formula & symmetry & observed & theory & total magnetic moment per atom [μB/atom] \\
\hline
Sc6Hg2B & P-3m1 & - & r2SCAN & 0.1 \\
melilite-type ZnSr₂Ge₂O₇ & - & - & r2SCANh & 0.0 \\
potassium borofluoride & #121 & - & PBE & 0.0 \\
OsLaGe₃ & #107 & - & r2SCAN & 0.0 \\
Pt₂HfY & #59 & - & r2SCAN & 0.0 \\
Sr2NiFeO6 & Fm-3m & SrFe0.5Ni0.5O3 (alloy, Pm-3m): saturation moment per atom 0.36 μB (5 K, SQUID magnetometry) & r2SCAN & 0.4 \\
SnSc₃B & #221 & - & PBE & 0.0 \\
InNi₄Sc & #216 & - & r2SCAN & 0.0 \\